Calculated properties

According to PBEsol, AgCuAu2Sn2 (Immm) (-2% uniaxial strain along [100]) has a density of states within about 0.2 eV of the Fermi level of 0.341 states/eV per atom, an energy relative to the unstrained cell of 0.841 meV/atom and a uniaxial stress, positive in tension of -0.698 GPa. At the MS1 level, Ag₃Ni₂Y₃ (P-62m) (-2% equibiaxial strain in (0001)) (remark: doubtful: the average over energy may be far from the value at the Fermi level itself, and can even change the other way) shows a density of states within about 0.2 eV of the Fermi level of 0.674 states/eV per atom. At the LDA level, Hg₂ZrSb (I-4m2) (-0.8% equibiaxial strain in (001)) shows a density of states within about 0.2 eV of the Fermi level of 0.484 states/eV per atom, a mean Fermi velocity of 4.542 10⁵ m/s, an energy relative to the unstrained cell of 1.286 meV/atom and a mean in-plane stress, positive in tension of -1.449 GPa. According to LDA (VWN), Ag2Sn (Cmcm) has a density of states within about 0.2 eV of the Fermi level of 0.280 states/eV per atom. According to SOGGA, TiMn₂S₄ (Cm) has a density of states within about 0.2 eV of the Fermi level of 0.641 states/eV per atom, a spin polarisation near the Fermi level of -3.89 % and a largest spin moment on one atom of 3.980 μB. At the LDA level, an ultrathin sheet of Sn₃TiSe₈ (at the lattice parameters of ZrSn₃Se₈) shows a density of states within about 0.2 eV of the Fermi level of 0.182 states/eV per atom. At the MS-PBEl level, ordered LaPd₂Ga₀.₅Al₁.₅ (P-4m2) (-1.2% axial strain in the [001] direction) shows a density of states within about 0.2 eV of the Fermi level of 0.641 states/eV per atom, an energy relative to the unstrained cell of 0.380 meV/atom and a uniaxial stress, positive in tension of -0.631 GPa. According to SOGGA11, Co₂B (I4/mcm) (-1% axial strain in the [110] direction) has a density of states within about 0.2 eV of the Fermi level of 1.125 states/eV per atom, a spin polarisation near the Fermi level of -51.49 %, a largest spin moment on one atom of 1.031 μB, an energy relative to the unstrained cell of 0.670 meV/atom and a uniaxial stress, positive in tension of -2.687 GPa. In the lab, unstrained Co2B (tetragonal CuAl2-type, I4/mcm) shows an ordered moment of 0.8 μB (for Co).